Computed values

crystal, space group, case, experiment, theory, remark, formation energy per atom [eV atom⁻¹]
η-AuSn4, "Ccce, #68", initial structure: Aea2 (No. 41), AuSn4 (Aea2): formation enthalpy -39.5 kJ/mol (by solution calorimetry), PET-MAD-S 1.6 (machine-learned potential), -, 0.03
FeI3In, "C2/m, #12", -, -, r2SCAN+rVV10, -, -0.60
C8H14O6S2, P-1, -, -, r2SCAN+D3(BJ), -, -0.52
Co5Cu7, Cmmm, -, -, BEEF-vdW, doubtful: it includes the strain energy of another functional's geometry, 0.16